CHGNet 0.3.0 (machine-learned potential) predicts that orthorhombic cadmium manganese oxide (Cd₂MnO₄) (space group Fmmm, #69) has a highest zone-centre vibration of the computed cell of 680.5 cm⁻¹.
HSEsol gives zincblende gallium(III) phosphide (space group F4̄3m, #216) a calculated band gap of 2.16 eV. Experimentally, it has a band gap of 2.27 eV.
MACE-MPA-0 (machine-learned potential) gives RhPd (space group P4/mmm) (-2.4% uniaxial strain along [110]) (remark: without LO-TO splitting) a top optical phonon of 190 cm-1.
PBE gives A-type Lu2O3 (space group P-3m1) (+0.8% uniaxial strain along [0001]) a mean transverse strain of -0.194 %.
PET-OMAD-S (machine-learned potential) gives trigonal ordered Ta₀.₅Nb₀.₅N (space group P3m1, #156) a lowest optical phonon at the zone centre (negative if imaginary) of 64.25 cm⁻¹.
PBEsol gives monoclinic tantalum vanadium sulfide (TaVS₅) (space group Pm, #6) (at 5 GPa) a density of states within about 0.2 eV of the Fermi level of 0.396 states/eV per atom.
LDA predicts that trigonal indium gallium arsenide (InGa₂As₃) (space group P3m1, #156) has a bulk modulus of 67 GPa.
optB86b-vdW predicts that Nb (space group Im-3m) has a volume of 17.7 Å³/atom. Experiment gives it a volume of 17.98 Å³/atom (diffraction).
PBE+D3(BJ) gives MgZn3Sn2Si2N8 (space group C2) (+1.2% uniaxial strain along [100]) a calculated band gap of 1.53 eV.
r2SCAN+rVV10 gives monoclinic ordered Mg₀.₅Cd₀.₅Te (space group Cm, #8) a calculated band gap of 2.00 eV.
rev-vdW-DF2 gives rhombohedral PbSiCSn (space group R3m, #160) a density of states within about 0.2 eV of the Fermi level of 0.322 states/eV per atom.
PET-OMAD-S (machine-learned potential) predicts that Li2PbNAs (space group P4/mmm) has an energy of formation of -0.06 eV/atom.
PBEsol predicts that LaYO3 (space group P3m1) (-3.6% biaxial strain in the (0001) plane) has a volume of 14.2 Å³/atom.
r2SCAN gives fcc nickel a net moment of 0.73 μB/atom. Experiment gives Ni (Fm-3m) a saturation moment per atom of 0.6 μB (fcc).
PBEsol gives LuScTa2O8 (space group Cm) (remark: doubtful) a mean electron mass of 1.91 m_e.
revPBE+SOC predicts that monoclinic titanium molybdenum nitride (TiMo₃N₄) (space group C2/m, #12) (remark: doubtful: it includes the strain energy of another functional's geometry) has an energy of formation of -0.53 eV/atom.
PBEsol predicts that ThGeO4 (space group I41/a) (+1.5% biaxial strain in the (001) plane, other dimensions held) (remark: doubtful) has a hole mass (harmonic mean over directions) of 1.704 m_e.
MACE-MPA-0 (machine-learned potential) gives NaLaTi2O6 (space group Fm-3m) (remark: without LO-TO splitting) a top optical phonon of 855 cm-1.
MEAM (force field) predicts that trigonal intermetallic Fe₂Co₇Ni (space group P3m1, #156) (+3% biaxial strain in the (0001) plane) has a volume of 11.6 Å³/atom.
PBEsol predicts that Li2CdZnF6 (space group R3) (-1% biaxial strain in the (11-20) plane) has a mean electron mass of 0.53 m_e.
MACE-MPA-0+D3(BJ) (machine-learned potential) gives monoclinic ordered W₀.₇₅Mo₀.₂₅S₀.₅Se₁.₅ (space group Pm, #6) (+3% uniaxial strain along [010]) an energy relative to the unstrained cell of 10.45 meV/atom and a uniaxial stress, positive in tension of 5.370 GPa.
PBEsol gives trigonal niobium molybdenum nitride (NbMoN₂) (space group P3̄m1, #164) (at 15 GPa) a density of states within about 0.2 eV of the Fermi level of 0.333 states/eV per atom.
r2SCAN predicts that orthorhombic ordered Hf₀.₂₅Ti₀.₇₅O₂ (space group Pmmm, #47) (+1.6% uniaxial strain along [010], other dimensions held) has a mean distance to the nearest neighbour of 1.981 Å, a shortest distance from Ti to its first shell of neighbours of 1.955 Å and a longest distance from Ti to its first shell of neighbours of 2.045 Å.
PBEsol predicts that trigonal gallium aluminum phosphide (GaAl₂P₃) (space group P3m1, #156) (on the lattice of InAl2P3) has a mean distance to the nearest neighbour of 2.426 Å and a mean distance from the Ga site to its 4 nearest neighbours of 2.426 Å.
PBE+D3(BJ) predicts that tsumoite (bismuth monotelluride) (-1% biaxial strain in the (0001) plane) has a volume of 33.2 Å³/atom. Experiment gives unstrained BiTe (P-3m1) a volume of 33.94 Å³/atom (diffraction).
PBEsol predicts that SnGe5Si10 (space group P1) has a volume of 21.6 Å³/atom.
rev-vdW-DF2 gives trigonal ordered W₀.₅Mo₀.₅Se₀.₅S₀.₅Te (space group P3m1, #156) (+1.6% uniaxial strain along [11-20]) a lattice constant a of 3.388 Å, a lattice constant c of 13.28 Å, a density of 8.051 g/cm³, a mean distance to the nearest neighbour of 2.570 Å, a shortest distance from Mo to its first shell of neighbours of 2.439 Å and a longest distance from Mo to its first shell of neighbours of 2.734 Å.
LDA (VWN) gives Fe2Pt3Ni3 (space group P-4m2) (-3% biaxial strain in the (001) plane) a net moment of 1.09 μB/atom.
PBEsol predicts that rhombohedral gallium sesquisulfide (space group R3̄c, #167) (+3.6% biaxial strain in the (0001) plane) has a volume of 19.0 Å³/atom. Experimentally, unstrained Ga2S3 (Cc) has a volume of 21.34 Å³/atom (294 K, diffraction).
r2SCAN gives Sn3N4 (space group I-43d) a volume of 14.9 Å³/atom.
PET-MAD-S 1.6 (machine-learned potential) predicts that monoclinic ordered Hf₀.₂₅Zr₀.₂₅Ti₀.₅Si₂ (space group Cm, #8) (at 4 GPa) has a volume of 14.8 Å³/atom.
PBE gives trigonal ordered In₀.₅Ga₀.₂₅Al₀.₂₅Sb (space group P3m1, #156) an energy of formation of -0.12 eV/atom.